According to hybrid DFT (HSE06), Li substituting for Au (site 1 of 2) in Au3Ag [I4/mmm] (1 in 24) has an electronic DOS in a window of about ±0.4 eV centered on the Fermi energy of 0.238 states/eV per atom.
According to vdW-DF-cx, a neutral Ta-site vacancy in Ru3Ta2 [I4/mmm, no. 139] (periodic cell with 25 atoms) (remark: doubtful: the average over energy may be far from the value at the Fermi level itself, and can even change the other way) has an electronic DOS in a window of about ±0.4 eV centered on the Fermi energy of 0.739 states/eV per atom.
According to DFT (PBEsol), a neutral Pt-site vacancy (next to 4 Pt and 8 V) in NiPt4V3 [Pmmm, no. 47] (periodic cell with 32 atoms) has an electronic DOS in a window of about ±0.4 eV centered on the Fermi energy of 1.052 states/eV per atom.
At the OFR2 level, L12 Pd3Fe shows an electronic DOS in a window of about ±0.4 eV centered on the Fermi energy of 0.929 states/eV per atom, a spin polarisation near the Fermi level of -45.60 % and a largest on-site spin moment of 3.305 Bohr magnetons. Measurements on it find an ordered moment of 3 μB (for Fe, a preliminary value, reduced to 0 K, by neutron diffraction, on an ordered as-cast sample).